tetragonal AuSe (gold monoselenide) [I4/m, no. 87] by r2SCAN meta-GGA -> density of states within about 0.2 eV of the Fermi level 0.273 states/eV per atom
tetragonal Zn₃NiMn₂ [P4/mmm, no. 123] by DFT (PBEsol) -> density 8.165 g/cm³, mean distance to the nearest neighbour 2.534 Å, lattice constant a 2.700 Å, lattice constant c 10.17 Å, mean distance from the Zn site to its 12 nearest neighbours 2.603 Å
SrPtH4 [Immm] by DFT (PBEsol) -> calculated band gap 1.25 eV
α-magnesium pyrovanadate by DFT (PBEsol) -> volume 11.7 Å³ per atom; vs experimental value: volume = 11.74 Å³/atom (diffraction)
tetragonal BiGaIr₂Nb₂ [I-42d, no. 122], in the Nb₂Co₂GaBi lattice by HSE06 hybrid DFT -> bulk modulus 346 GPa
tetragonal C₂₄H₂₀Si [P-42₁c, no. 114], +0.5% (110) biaxial strain by r²SCAN+D3(BJ)-ATM -> hole mass (harmonic mean over directions) 2.772 m_e
orthorhombic SiH₃Br (monobromosilane) [Cmc2₁, no. 36] by DFT-LDA -> formation energy -0.33 eV per atom
monoclinic GaIn₅As₂Sb₄ [Cm, no. 8] by DFT (PBEsol) -> volume 31.4 Å³ per atom